Computed values

[r2SCAN] cubic V₃NiH₈ [Pm3̄m, #221]: largest atomic magnetic moment = 1.33 Bohr magnetons, Js = 0.26 T, unsigned degree of spin polarisation at EF = 29 %, lowest energy among non-FM spin configurations, referenced to FM = -192 meV per magnetic atom
[r2SCAN] rhombohedral Li₃ZnGe [R3m, #160]: K0 = 44 GPa
[PBE] orthorhombic MoSi₂ [F222, #22]: cell volume per atom = 13.5 Å3/atom [expt.: MoSi2 (I4/mmm): volume = 13.42 Å³/atom (diffraction)]
[r²SCAN+U] monoclinic Sb₂O₅ [C2/c, #15], nonmagnetic calculation: K0 = 151 GPa
[r2SCAN] hexagonal Ti₂TaC₂ [P6₃mc, #186]: calculated bandgap energy = 0.00 eV
[r2SCAN] Lu2TiO5 [C2/m]: calculated Eg (direct) = 3.16 eV
[r2SCAN] hexagonal Mn₆CuSb₆ [P6̄2m, #189]: density ρ = 6.92 g/cm³, E_hull (compound itself excluded from the hull) = 52 meV/atom, atomization energy per atom = 3.13 eV per atom, D(EF) = 0.40 per eV per atom
[r2SCAN] Ta2V2CrOs3 [Pm]: heat of formation = -0.23 eV per atom
[r²SCAN+rVV10] Na2CdSe2 [Pnma]: cell volume per atom = 24.2 Å3/atom
[r2SCAN] cubic Ba₂MnTeO₆ [Fm3̄m, #225]: cell volume per atom = 13.9 Å3/atom [expt.: volume = 13.82 Å³/atom (2 K, diffraction)]
[HSE06] PrLuSe3 [Cmcm] (remark: 4f levels left out): calculated bandgap energy = 1.01 eV [expt.: optical gap = 1.56 eV (at an unstated temperature, by diffuse reflectance)]
[r2SCAN] Cs2NaLuF6 [Fm-3m]: heat of formation = -3.59 eV per atom